Calculated properties

## BaClNPb [No. 25], at 4.5 GPa
r2SCAN results
lattice constant a: 3.673 Å
unit-cell parameter b: 5.537 Å
lattice constant c: 4.853 Å
mass per unit volume: 6.628 g/cm3
average nearest-neighbor distance ⟨d_NN⟩: 2.559 Å
shortest Pb–X distance (X in the first shell): 2.293 Å

## Au5Zn3 [No. 123], at 20 GPa
r2SCAN results
atomic volume: 14 A^3/atom

## monoclinic Ba2BiO6Ta
G0W0+BSE results
median energy of optical transitions: 6.574 eV

## C22H10Cl4N2 [No. 2], at 6 GPa
HSE06+D3 results
atomic volume: 10 A^3/atom
experimental value: C22H10Cl4N2 (P-1) at ambient pressure: volume 12.57 Å³/atom (174 K, diffraction)

## Fe3Mn2Pt3 [No. 160], at 12 GPa
r2SCAN results
calculated bandgap: 0.0 eV

## C4H8N3O4P [P1]
rVV10 results
remark: doubtful
electron effective mass: 4.60 mₑ

## AgAuCo2In2 [No. 156]
r2SCAN results
mass per unit volume: 10.79 g/cm3
average nearest-neighbor distance ⟨d_NN⟩: 2.731 Å
lattice constant a: 4.551 Å
lattice constant c: 5.598 Å
mean distance between the Co site and its first-shell neighbors: 2.905 Å

## Cd2Pb3S3Te2 [No. 160]
PET-MAD-S 1.6 (machine-learned potential) results
lowest q = 0 optical phonon frequency ν_opt (minus sign if imaginary): 30.28 1/cm

## C2H8MnN2O4Te2 [No. 14], at 8 GPa
r2SCAN+rVV10 results
lattice constant a: 7.097 Å
unit-cell parameter b: 9.554 Å
lattice constant c: 6.051 Å
mass per unit volume: 3.591 g/cm3
average nearest-neighbor distance ⟨d_NN⟩: 1.181 Å

## IrNiPt [No. 156]
SevenNet-0 (machine-learned potential) results
remark: without LO-TO splitting
highest phonon wavenumber at q = 0 (without LO–TO splitting): 247 1/cm

## FeCuGa2 [P4/mmm], -2.4% uniaxial strain along [001]
PBEsol results
calculated bandgap: 0.0 eV

## Cu3Ti2 [No. 139]
PET-OMat-S (machine-learned potential) results
atomic volume: 14 A^3/atom
experimental value: volume 13.77 Å³/atom (diffraction)

## Cd4Se5Sn [No. 139], under uniaxial strain of +0.75% in the [110] direction
PET-OMat-S (machine-learned potential) results
atomic volume: 25 A^3/atom

## AuInNi2 [No. 123]
MACE-MPA-0 (machine-learned potential) results
G_Hill: 50.61 GPa
modulus of elasticity (Hill average): 135.1 GPa
elastic constant C11: 193.8 GPa
elastic constant C12: 94.71 GPa
elastic constant C13: 121.0 GPa
elastic constant C33: 161.3 GPa

## Al5AsGaN5 [No. 1]
r2SCAN results
orientationally averaged effective hole mass (harmonic average): 0.759 mₑ

## SnPbMg2Se2Te2 [P3m1], -1% biaxial strain in the (0001) plane
r2SCAN results
remark: doubtful
electron effective mass: 0.45 mₑ